First-principles data

1. Mo2N (Pmmn), (100) surface, 5.7 Å film: DFT (r2SCAN) surface energy σ 2.68 J/m²
2. chalcopyrite As2SnZn (I-42d, no. 122): DFT (r2SCAN) a 5.864 angstrom, unit-cell edge length c 11.77 angstrom; vs expt.: a = 5.851, c = 11.703 Å (experimental value quoted from earlier work)
3. O4VW (Pmn2_1, no. 31): DFT (r2SCAN) volume per atom 10.6 Å3/atom
4. HfSeTe (Cm): DFT (r2SCAN) density of states within about 0.4 eV of the Fermi energy 0.144 states/eV per atom
5. AgCuLi2O4 (Pmm2, no. 25): SevenNet-l3i5 (machine-learned potential) volume per atom 11.8 Å3/atom
6. CsClF2 (R-3m), neutral F vacancy, 32-atom cell, from the pure elements: DFT-PBEsol defect formation energy 2.39 eV
7. AlAu2 (Cmc2_1, no. 36), neutral Va_Au center (10-fold site), 36-atom cell, Al-rich: PET-MAD-S 1.6 (machine-learned potential) defect formation energy 0.16 eV
8. GeNbNi (100) surface (Pnma, no. 62), 12.5 Å film: r2SCAN+rVV10 work function φ 4.87 eV
9. IrO6Sc3 (R-3, no. 148), neutral Va_Sc center, 40-atom cell: mBJ calculated widest DOS gap near the Fermi level EF 1.537 eV, calculated E_LUMO − E_HOMO 0.515 eV
10. La2IrPd (Fm-3m), (110) surface, 5.0 Å film: SOGGA density of states within about 0.2 eV of the Fermi energy 0.598 states/eV per atom
11. Al4NiSc (P2_1/m, no. 11): DFT-PBEsol (remark: doubtful: it relaxed to a cell whose proportions differ from the given one's by over 8%; without LO-TO splitting) top zone-centre optical mode 417 cm-1
12. In2IrZn (11-20) surface (P6_3/mmc, no. 194), 11.1 Å film: BEEF-vdW density of states within about 0.2 eV of the Fermi energy 0.400 states/eV per atom
13. MgCrGaS4 (Imma), Br substituting for S (next to 1 Cr, 2 Ga and 1 Mg), 1 in 16: hybrid DFT (HSE06) (remark: doubtful) calculated widest DOS gap near the Fermi level EF 0.874 eV, total magnetization of the cell 13 μ_B
14. AlLa3MnS7 (P6_3, no. 173), Zn_Mn center, 1 in 4: DFT (r2SCAN) (remark: not the ground state) calculated widest DOS gap near the Fermi level EF 1.806 eV, calculated E_LUMO − E_HOMO 1.806 eV
15. CaZnSi (P63/mmc), (11-20) surface, 6.3 Å film: DFT-PBEsol surface energy σ 1.32 J/m²
16. AlAuTa2 (P4/mmm, no. 123): DFT-PBEsol density of states within about 0.4 eV of the Fermi energy 0.541 states/eV per atom
17. Mo4TaW3 (P2/m, no. 10): DFT (r2SCAN) density 14.49 g/cc, avg. NN distance rNN 2.730 angstrom, a 2.754 angstrom, b lattice parameter 8.962 angstrom, unit-cell edge length c 5.262 angstrom, cell angle beta (conventional cell) 99.95 degrees
18. HgSe2Tl2 (010) surface (Pbam, no. 55), 11.4 Å film: r2SCAN+rVV10 VBM depth below vacuum 5.33 eV
19. ScZr2Fe, (001) film, about 8 Å thick (on the ordered crystal's own axes), with Mn for the outermost Fe: DFT-PBEsol avg. NN distance rNN 2.450 angstrom, thickness between the outermost atoms 7.236 angstrom, substituent–host nearest-neighbor distance in the film 2.367 angstrom
20. Mn4N3 (I4/mmm, no. 139), Cr_Mn center (5-fold site), 1 in 20: hybrid DFT (HSE06) total magnetization of the cell 1.702 μ_B, highest spin moment of any atom 3.786 μ_B
21. BMn (001) surface (Cmcm, no. 63), 8.8 Å film: PBEsol+SOC work function φ 4.54 eV
22. Co5Fe6Ni (10-10) surface (P-3m1, no. 164), 6.9 Å film: hybrid DFT (HSE06) (remark: doubtful: it includes the strain energy of another functional's geometry) surface energy σ 2.76 J/m²
23. InAl7P8 (Cm), Ge substituting for P (site 4 of 8), 1 in 24: DFT (LDA) calculated widest DOS gap near the Fermi level EF 0.805 eV, calculated E_LUMO − E_HOMO 0.000 eV
24. Nb2Ru5Ta (100) surface (Pbam, no. 55), 8.1 Å film: DFT (LDA) work function φ 4.13 eV
25. orthorhombic Bi2O5Si (Cmc2_1, no. 36): SCAN (remark: doubtful: it includes the strain energy of another functional's geometry) ΔEf -1.94 eV atom⁻¹
26. CaN4Si2Zn (I-4, no. 82): DFT (r2SCAN) electron band mass 0.35 m₀
27. InNiSc2 (110) surface (P4/mmm, no. 123), 6.7 Å film: hybrid DFT (HSE06) work function φ 3.82 eV
28. lithium-intercalated graphite (C6Li), (10-10) facet, 11.2 Å film: DFT (LDA) calculated band-gap energy 0.00 eV; vs expt.: bulk C6Li (P6/mmm): band gap 0 eV (a metal, no gap)
29. Ta4CrFe3 (P4/mmm), neutral C interstitial, 32-atom cell, from the pure elements: SevenNet-0 (machine-learned potential) defect formation energy -0.35 eV
30. As3La8PtTe4 (R-3m, no. 166), Br_Te center (site 1 of 2), 1 in 8: r2SCAN+SOC density of states within about 0.4 eV of the Fermi energy 0.602 states/eV per atom
31. GdSi (Pnma, no. 62): PBEsol+U density of states within about 0.2 eV of the Fermi energy 0.608 states/eV per atom, spin polarization around the Fermi energy -18.59 %, highest spin moment of any atom 6.969 μ_B
32. AgAuCs2Te2 (P-6m2, no. 187): PET-MAD-S 1.6 (machine-learned potential) (remark: without LO-TO splitting) top zone-centre optical mode 136 cm-1